Calculated properties

compound & space group & system & method & remark & result & lab value \\
\hline
Ru₂GeSi & No. 4 & 1.5 GPa & PBEsol & - & V/N 13.4 Å3/atom & - \\
HfS2 & - & sheet & PW91 & - & ionization energy 6.47 eV & - \\
Ge₂GaSb₃Te₄Se₄ & No. 8 & - & PBE & - & calculated band gap 0.00 eV & - \\
C15 MgZn₂ & - & - & vdW-DF & - & minimum optical phonon frequency ω_min at the Γ point (imaginary modes negative) 44.45 1/cm & - \\
Y₂Al₂GeSi & No. 12 & - & PBE & - & V/N 20.1 Å3/atom & - \\
BaSrTiSnO₆ & No. 216 & in the unit cell of BaSrZrSnO₆ & PBEsol & - & m_e* 0.46 m_0 & - \\
4H-Ge & P63/mmc & - & LDA & without LO-TO splitting & ω_max(Γ) 297 1/cm & Ge (diamond, Fd-3m): highest zone-centre phonon = 300.6 cm⁻¹ (Raman) \\
PbTiO3 & R3m & - & HSE06 & - & calculated minimum vertical band gap 3.405 eV & - \\
ScGaAlN3 & I4mm & on the lattice of ScInAlN3 & mBJ & doubtful & m_e* 0.46 m_0 & - \\
Zn₂InGaO₅ & No. 194 & (0001)-plane biaxial strain: +1.5% & PBEsol & - & V/N 12.0 Å3/atom & - \\
In₂TeSe & No. 123 & 6 GPa & r2SCAN & - & a-axis length 3.593 Å; unit-cell parameter c 7.322 Å; density 7.663 g/cc; average distance from each atom to its closest neighbor 3.098 Å; smallest first-neighbour distance of indium 3.063 Å; maximum distance from In to its first-shell neighbors 3.593 Å & - \\
hcp elemental cadmium & No. 194 & - & PBE+D3(BJ) & - & V/N 21.5 Å3/atom & volume = 21.59 Å³/atom (diffraction) \\
Zr₄CoPt₁₅ & No. 123 & - & PBE & - & maximum atom-resolved spin moment 1.960 Bohr magnetons & - \\
BN & F-43m & +3% biaxial strain in the (111) plane, other dimensions held & PBEsol & - & minimum optical phonon frequency ω_min at the Γ point (imaginary modes negative) 943.1 1/cm; ε_∞ (isotropic average) 4.695; long-wavelength index of refraction (isotropic average) 2.167; birefringence (n_e − n_o) -0.044 & unstrained BN (cubic, F-43m): electronic permittivity = 4.5 (300 K); unstrained BN (hexagonal layered (hBN), P63/mmc): size of the birefringence = 0.9 (single crystal, at 250 nm, optically negative, imaging spectroscopic ellipsometry); unstrained BN (zincblende, F-43m): refractive index = 2.117 (nominally at 540-590 nm) \\
Na₂H₂OS & No. 6 & - & PBEsol & doubtful & m_h* (harmonic average over directions) 1.253 m_0 & - \\
Hf₇V & No. 187 & (0001)-plane biaxial strain: +1% & PBEsol & doubtful & V/N 21.0 Å3/atom & - \\